Computed values

HSE06@PBE run on Ga3PAs2 (Pmn21), (100) surface, 5.9 Å film finished: EA = 4.65 eV
rev-vdW-DF2 run on rhombohedral GeSb₂Se₂Te₂ (#160), neutral missing Se atom (next to 3 Sb), pure-element reservoirs, 28-atom supercell finished: defect formation enthalpy ΔHf = 1.51 eV
MACE-MPA-0 (machine-learned potential) run on zinc-blende aluminium nitride finished: cell volume per atom = 10.7 Å³/atom [experiment: AlN (P63mc): volume = 10.43 Å³/atom (diffraction)]
DFT-r2SCAN run on monoclinic In₃Ga₂AlN₆ (#8) finished: electron effective mass m* = 0.14 m0
DFT-PBEsol run on tetragonal iron difluoride(001) slab (#136), 7.1 Å thin film (remark: not the ground state) finished: magnetization M = 1.33 Bohr magnetons per atom
HSE06@PBE run on orthorhombic Rb₂Se₃(110) slab (#36), 18.7 Å thin film finished: theoretical band-gap energy = 1.60 eV
DFT-PBE run on cubic magnesium monoxide(110) slab (#216), 8.2 Å thin film finished: surface formation energy = 1.32 J/m2 [experiment: MgO (Fm-3m): surface energy = 1.2 J/m² (single crystal, solid-vapour)]
r²SCAN+D4 run on ε-gallium monotelluride, ultrathin sheet, 2L finished: theoretical band-gap energy = 1.13 eV [experiment: GaTe (C2/m): band gap = 1.67 eV (nanostructure, 4 layers, room-temperature photoluminescence peak)]